Computed values

LiCaN (space group Pnma), +2% biaxial strain in the (001) plane; PBEsol; lattice constant a: 8.581 Å; lattice constant b: 3.702 Å; lattice constant c: 5.408 Å; density: 2.359 g/cm³; mean distance to the nearest neighbour: 2.205 Å; shortest distance from Li to its first shell of neighbours: 2.089 Å [measured: LiCaN (Pnma): a = 8.493, b = 3.682, c = 5.55 Å (powder X-ray diffraction, on the paper's own axes)]
cubic Mn (space group Im-3m); r2SCAN (remark: not the ground state); density of states within about 0.2 eV of the Fermi level: 1.878 states/eV per atom; mean Fermi velocity: 2.443 10⁵ m/s; spin polarisation near the Fermi level: 76.28 %; elastic constant C11: 99.16 GPa; elastic constant C12: 346.0 GPa; elastic constant C44: 149.7 GPa